Calculations on Pt (platinum) (Fm$\bar{3}$m) with PBEsol yield a density of states within about 0.4 eV of the Fermi level of 1.488 states/eV per atom, a shear modulus (Hill average) of 66.83 GPa, a Young's modulus (Hill average) of 186.3 GPa, an elastic constant C11 of 364.4 GPa, an elastic constant C12 of 257.0 GPa and an elastic constant C44 of 77.32 GPa. When Pt (Fm-3m) is measured, the shear modulus is 64 GPa (approximate, sample dependent), the Young's modulus is 173 GPa (fcc), the C11 is 346.7 GPa (cubic, single crystal), the C12 is 251 GPa (cubic, single crystal, 298 K) and the C44 is 76.5 GPa (single crystal, 300 K).
With PBEsol, we obtain for Li7Zn (P-6m2) a density of states within about 0.4 eV of the Fermi level of 0.422 states/eV per atom and a highest zone-centre vibration of the computed cell of 378.4 cm⁻¹.
Calculations on Mg5Cd (P-62m) with LAK yield a density of states within about 0.4 eV of the Fermi level of 0.294 states/eV per atom.
With PBE, we obtain for Li (Fm-3m) a density of states within about 0.4 eV of the Fermi level of 0.476 states/eV per atom, a Drude plasma energy (mean over directions) of 6.636 eV, a resistivity times mean free path, ρλ (mean over directions) of 9.409 10⁻¹⁶ Ω m² and an energy relative to the bcc structure of 1.64 meV/atom. Experiment gives Li (Im-3m) a plasma energy of 6.4 eV (by fitting optical data).
With LDA, we obtain for rock-salt YAs (Fm-3m) (remark: doubtful) a density of states within about 0.4 eV of the Fermi level of 0.105 states/eV per atom.
With PBE, we obtain for Zr (Fm-3m) a density of states within about 0.4 eV of the Fermi level of 1.504 states/eV per atom.
With PBEsol, we obtain for hexagonal close-packed zinc metal a density of states within about 0.4 eV of the Fermi level of 0.186 states/eV per atom.
Calculations on PtAu (P4/mmm) with r2SCAN (remark: doubtful) yield a density of states within about 0.4 eV of the Fermi level of 0.723 states/eV per atom.
With LDA, we obtain for OsP$_{2}$ (osmium diphosphide) (Immm) a density of states within about 0.4 eV of the Fermi level of 0.468 states/eV per atom.
With PBEsol, we obtain for ordered Zr$_{0.5}$Ti$_{0.5}$C (P4/mmm) (1 + 1 superlattice) a density of states within about 0.4 eV of the Fermi level of 0.171 states/eV per atom, a Drude plasma energy (mean over directions) of 3.354 eV, a Drude plasma energy (in the basal plane) of 3.321 eV, a Drude plasma energy (along c) of 3.419 eV, a resistivity times mean free path, ρλ (mean over directions) of 26.05 10⁻¹⁶ Ω m² and a resistivity times mean free path, ρλ (in the basal plane) of 26.82 10⁻¹⁶ Ω m².
Calculations on ZrTaC$_{2}$ (P4/mmm) (1 + 1 superlattice) with rev-vdW-DF2 (remark: doubtful) yield a density of states within about 0.4 eV of the Fermi level of 0.282 states/eV per atom.
With LDA, we obtain for Sc$_{3}$PtAu$_{2}$ (P$\bar{3}$m1) a density of states within about 0.4 eV of the Fermi level of 0.742 states/eV per atom, a shear modulus (Hill average) of 41.14 GPa, a Young's modulus (Hill average) of 112.4 GPa, a highest zone-centre vibration of the computed cell of 227.7 cm⁻¹, an energy of mixing from ScAu and ScPt in the Pm-3m structure of 2.991 meV/atom and a Poisson's ratio (Hill average) of 0.366.